DFT results

Sr4Sb2O (#107) by hybrid DFT (HSE06) => average volume per atom 30.6 Å^3/atom
Al2InN3 (#156), pressurized to 3 GPa by DFT (PBEsol) => average volume per atom 11.8 Å^3/atom
half-Heusler SnPdZr by SCAN0 => average volume per atom 20.9 Å^3/atom; vs experimental value: volume = 21.05 Å³/atom (diffraction)
Zn2CdSSe2 (#44) by PBE0-1/3 => average volume per atom 23.6 Å^3/atom
Ruddlesden-Popper Ba2SnO4 (I4/mmm), +0.8% biaxial strain in the (001) plane by DFT (r2SCAN) => average volume per atom 16.6 Å^3/atom; vs experimental value: unstrained Ba2SnO4 (I4/mmm): volume = 16.17 Å³/atom (diffraction)
Li6S2Se (#139), (001)-plane biaxial strain: +1.5% by PET-OMAD-S+D3(BJ) (machine-learned potential) => average volume per atom 15.2 Å^3/atom
ZnMgSi2As4 (#82) by TM => average volume per atom 22.2 Å^3/atom
Ga2Al3InN6 (#8), (001)-plane biaxial strain: -1.5% by DFT (PBEsol) => average volume per atom 11.2 Å^3/atom
ScAuC2 (Amm2) by hybrid DFT (HSE06) => average volume per atom 13.8 Å^3/atom
Ca3LaAl8 (P3m1) by r2SCAN+SOC => average volume per atom 21.6 Å^3/atom
SnInCu2Pd4 (#65) by DFT (r2SCAN) => average volume per atom 15.3 Å^3/atom
GaMn2C (#12) by PET-OMat-S (machine-learned potential) => average volume per atom 11.3 Å^3/atom